First-principles data

## ScInTe3 (Cc), manganese-on-scandium substitution (Mn_Sc), 1 out of 6
r2SCAN+rVV10 results
remark: doubtful: the moment doesn't fit the electron count, so bands are partly filled on this k-mesh
M_tot per cell: 4.145 Bohr magnetons
max. atomic spin moment ms: 4.324 Bohr magnetons

## Ba3ScSn2O9 (P-3m1), F substituting for O (next to 2 Sn), 1 in 18
HSE06 results
DOS within ~0.4 eV of EF: 0.415 states/eV per atom

## CaMnF6 (R-3)
PBEsol results
a: 5.391 Å
lattice constant c: 14.03 Å
measured: a = 5.21, c = 14.13 Å (LiSbF6 type)

## SrCa2WN4 (Pmn21), neutral strontium-site vacancy (V_Sr), 32-atom supercell, referenced to the pure elements
PBEsol results
formation enthalpy: 6.14 eV

## Ta2Mo9 (P-1), (100) facet, film thickness 15.5 Å
r2SCAN+SOC results
electron work function: 4.06 eV

## Na2ThP2 (P-3m1), silicon-on-phosphorus substitution (Si_P), 1 out of 18
r²SCAN results
a: 4.392 Å
lattice constant c: 7.406 Å
average nearest-neighbor distance at the 7-coordinate dopant site: 2.970 Å
relative change in mean atomic volume: 0.644 %

## Ti2AlN MAX phase, platinum-on-aluminum substitution (Pt_Al), 5.56% Pt doping
r²SCAN results
DOS within ~0.4 eV of EF: 0.436 states/eV per atom

## PdCrO4 (I41md)
optB88-vdW results
remark: doubtful: it includes the strain energy of another functional's geometry
formation enthalpy: -1.36 eV per atom

## Sr2Zn5Sn3 (Cmm2), calcium-on-strontium substitution (Ca_Sr) (next to 4 Sn and 12 Zn), 1 out of 6
r2SCAN+SOC results
remark: doubtful: it includes the strain energy of another functional's geometry
energy of substitution: 0.29 eV

## strontium titanate (SrTiO3) (P21/m), (100) facet, film thickness 5.4 Å
HSE06 results
ionization potential: 6.00 eV
measured: SrTiO3 (cubic perovskite, Pm-3m): ionisation energy = 7.5 eV ((001) face, photoelectron spectroscopy)

## Cu2CdGeS3Te (Cm)
HSE06 results
computed energy band gap: 1.26 eV

## HfTaSi, thin film exposing the (001) face, around 7 Å in thickness, indices relative to the ordered structure's axes, outermost Hf exchanged for Ti
HSE06 results
computed energy band gap: 0.00 eV